VNBr, free-standing 2D crystal, keeping the NbNBr lattice
functional: RPBE
average DOS within approximately ±0.2 eV of the Fermi level: 0.994 states/eV per atom
spin polarisation of the electronic states near the Fermi level: 100 %
highest spin moment of any atom: 1.413 Bohr magnetons

WSnS4 (P-6m2), +2.4% biaxial strain in the (0001) plane
functional: PBE+D3(BJ)
E(ε) − E(0): 16.27 meV/atom
average of the two in-plane principal stresses (tension taken as positive): 5.424 GPa

Mo3SnTe8, sheet, -1.2% biaxial strain in its plane
functional: PBE+D3(BJ)
remark: doubtful
work function Φ: 4.5 eV

ordered CdTe₀.₇₅Se₀.₂₅ (P4̄3m, no. 215), +1% isotropic strain within the (111) plane
functional: LDA
theoretical lowest direct band-gap energy E_dir: 0.159 eV

yttrium hafnate pyrochlore
functional: PBEsol
lattice parameter a: 10.39 Å
crystal density: 7.668 g cm⁻³
mean nearest-neighbor separation: 2.108 Å
smallest first-neighbour distance of yttrium: 2.249 Å
maximum first-shell Y–neighbour separation r_max: 2.484 Å

SnSiO4 (C2)
functional: MACE-MPA-0+D3(BJ) (machine-learned potential)
remark: without LO-TO splitting
top zone-centre optical mode: 1111 1/cm

ScB2N3 (P3m1)
functional: rev-vdW-DF2
enthalpy of formation: -0.7 eV per atom

MgTi₁₁Si₈ (P4/m, no. 83), -1.6% isotropic strain within the (001) plane
functional: PBE
lattice parameter a: 6.601 Å
c-axis lattice parameter: 6.980 Å
crystal density: 4.233 g cm⁻³
mean nearest-neighbor separation: 2.489 Å
smallest first-neighbour distance of silicon: 2.345 Å
maximum first-shell Si–neighbour separation r_max: 2.685 Å

InGaSeTe (P6̄m2, no. 187)
functional: PBE+D3(BJ)
remark: without LO-TO splitting
top zone-centre optical mode: 288 1/cm

sodium hydride (Fm3̄m, no. 225), ε_[001] = -1.2%, uniaxial
functional: PBEsol
static k value: 9

MoSeTe (P6̄m2, no. 187), -3% isotropic strain within the (0001) plane
functional: r2SCAN+D3(BJ)
E(ε) − E(0): 25.83 meV/atom
average of the two in-plane principal stresses (tension taken as positive): -6.358 GPa

Mg₅Pb (R32, no. 155), keeping the Mg₅Au lattice
functional: r²SCAN
mean nearest-neighbor separation: 3.007 Å
avg. NN distance at the Pb site (12 neighbors): 3.041 Å

GaAl5N3As3 (P3m1), on the lattice of GaAl5N3P3
functional: MACE-MPA-0 (machine-learned potential)
B0: 141 GPa

KGaSiO₄ (P6₃, no. 173)
functional: r²SCAN
theoretical electronic band gap: 4.7 eV

AgBiS2 (R-3m)
functional: PBE
theoretical lowest direct band-gap energy E_dir: 1.149 eV

Ba3V2O7 (I4/mmm)
functional: SevenNet-0 (machine-learned potential)
lowest optical phonon frequency at Γ (imaginary shown as negative): 45.80 1/cm

zinc-blende CuCl (F-43m), +1% uniaxial strain along [001]
functional: PBEsol
theoretical lowest direct band-gap energy E_dir: 0.543 eV
experimental value: unstrained CuCl (F-43m): band gap = 3.39 eV (low temperature, exciton energy plus binding energy, exciton spectroscopy)

WMoS₂Se₂ (Pm, no. 6), -1.5% isotropic strain within the (001) plane
functional: r2SCAN+D3(BJ)
theoretical electronic band gap: 1.1 eV
experimental value: WMoS2Se2 (alloy, P63/mmc): optical gap = 1.74 eV (nanostructure, UV-Vis absorbance)

monoclinic indium germanate, at a pressure of 3 GPa
functional: PBEsol
theoretical electronic band gap: 2.1 eV
experimental value: In2Ge2O7 (C2/m) at ambient pressure: band gap = 4.43 eV

B2 RuTi (Pm-3m)
functional: RPBE
elastic stiffness c44: 83.42 GPa
VRH Poisson's ratio: 0.283
longitudinal sound speed in the polycrystalline material: 6.427 km/s
polycrystalline shear wave velocity: 3.537 km/s
θD from the mean sound velocity: 477.1 K

VFe₄ (Fmmm, no. 69)
functional: r2SCAN+rVV10
remark: doubtful
theoretical electronic band gap: 0.0 eV

Ti₂NbVO₈ (Immm, no. 71)
functional: WC
theoretical electronic band gap: 0.0 eV

wurtzite MgO (P63mc), +2.25% biaxial strain in the (0001) plane, other dimensions held
functional: HSE03
theoretical electronic band gap: 4.4 eV
experimental value: unstrained MgO (phase not stated): band gap = 7.8 eV (bulk value, approximate)

ZrNbIr₂ (Amm2, no. 38)
functional: PBEsol
average DOS within approximately ±0.2 eV of the Fermi level: 0.705 states/eV per atom
mean Fermi speed: 3.619 10⁵ m/s